First-principles data

Nd2Gd3Sb3 (P6_3/mcm, #193); PBE+U; lattice constant a 9.191 Å; lattice constant c 6.490 Å
Au10HfCa (P6/mmm, #191); vdW-DF2; density of states within about 0.4 eV of the Fermi level 0.479 states/eV per atom
Sn2BiNaO6 (P4mm, #99); DFT-r2SCAN (remark: doubtful); hole mass (harmonic mean over directions) 1.866 m_e
HfZrTi2Se8 (P422); DFT-HSE06; computed band gap 0.5 eV
Bi2SnTe4, nanosheet; DFT-PBEsol; energy of formation -0.2 eV/atom
HfFe2 (Fd-3m); DFT-PBE; volume 14 Å³/atom
Pb2HfSnO6 (P4/mmm); DFT-PBE; volume 14 Å³/atom
zinc-blende CdSe (F-43m), +2% biaxial strain in the (001) plane, other dimensions held; DFT-PBEsol; mean electron mass 0.04 m_e; vs observed: CdSe (F-43m): electron mass = 0.119 m_e (film, doped, 10.5 nm, 4.2 K, cyclotron resonance)
rock salt LaSe (Fm-3m, #225); PET-OMat-S (machine-learned potential); volume 28 Å³/atom; vs observed: volume = 27.82 Å³/atom (diffraction)
InScN2 (P-3m1, #164), uniaxial strain ε = -2.4% along [0001]; DFT-PBE; volume 12 Å³/atom
HfFeLiO4 (I-4m2, #119); DFT-PBE; volume 12 Å³/atom
SnPdAg2 (P3m1, #156); DFT-PBEsol; energy of formation -0.1 eV/atom
Al6Cu2CoMn3 (P2/m, #10), at 4.5 gigapascals; SevenNet-0 (machine-learned potential); volume 12 Å³/atom
PbAlCr4C2 (P-6m2, #187); DFT-PBEsol; density of states within about 0.2 eV of the Fermi level 0.954 states/eV per atom; spin polarisation near the Fermi level 2.21 %; largest spin moment on one atom 0.744 μB
ThCr2Si2-type Co2LaP2 (I4/mmm, #139), +2% isotropic strain within the (110) plane; DFT-PBEsol; density of states within about 0.2 eV of the Fermi level 0.808 states/eV per atom; energy relative to the unstrained cell 7.495 meV/atom; mean in-plane stress, positive in tension 4.074 GPa
ZnMg6S7 (R-3m, #166), uniaxial strain ε = -2% along [0001]; r²SCAN+D3(BJ) (remark: doubtful: the result may have an error that comes from the set-up or the analysis); mean electron mass 0.43 m_e